Computed values

Formula; Symmetry; System; expt.; Method; Remark; Result
Nb4N3; Cmmm, orthorhombic; -; -; PET-MAD-S 1.6 (machine-learned potential); -; "shear modulus (VRH average) 112.5 GPa; Young's modulus (Voigt–Reuss–Hill average) 295.1 GPa; VRH Poisson's ratio 0.311; longitudinal wave speed c_L in a polycrystal 7.072 km/s; v_t (polycrystal) 3.702 km/s; Debye temperature derived from elastic moduli 539.3 K"
Ca2SiTe4; P21/m, monoclinic; -; -; HSE06 hybrid DFT; -; theoretical lowest direct bandgap 1.227 eV
GdPd2Si2; I4/mmm, tetragonal; uniaxial strain ε = -3% along [001]; -; DFT (PBEsol); -; "cell length a 4.167 Å; c-axis length 9.638 Å; D_calc 8.458 g/cm3; average nearest-neighbor distance 2.529 Å; minimum first-shell distance around Pd 2.433 Å; maximum first-shell Pd–neighbour separation r_max 2.433 Å"
TiSb4; Ibam, orthorhombic; -; -; r2SCAN+D3(BJ); -; average volume per atom 24.7 Å3/atom
SiF4; C2/c, monoclinic; -; SiF4 (I-43m): volume 15.83 Å³/atom (diffraction); HSE06+D3; doubtful: two programs disagree under rVV10; average volume per atom 15.1 Å3/atom
Zr3Nb3Ir2; Pmm2, orthorhombic; with the lattice vectors of Ti3Nb3Ir2; -; HSE06 hybrid DFT; -; near-Fermi-level density of states (DOS, window half-width ≈ 0.2 eV) 0.539 states/eV per atom
Ta3W2Mo; Cmmm; +1% biaxial strain in the (100) plane; -; EAM (force field); -; "elastic strain energy 3.919 meV atom⁻¹; average of the two in-plane principal stresses (tension taken as positive) 3.698 GPa"
ordered Ir3In0.5Al0.5; P4/mmm, tetragonal; -; -; DFT (PBEsol); -; average volume per atom 14.6 Å3/atom
LaSiNbO6; P-31c, trigonal; -; -; MS2; doubtful: it includes the strain energy of another functional's geometry; E_form -2.96 eV per atom
BaSrSn2H12; R-3m; -; -; SevenNet-0 (machine-learned potential); -; average volume per atom 12.8 Å3/atom
ScNi3Si2; P6/mmm, hexagonal; -; -; DFT (PBEsol); -; theoretical band gap 0.00 eV
Zn2AlNS2; Cmc21, orthorhombic; -; -; HSE06 hybrid DFT; -; m_e* 0.23 m_0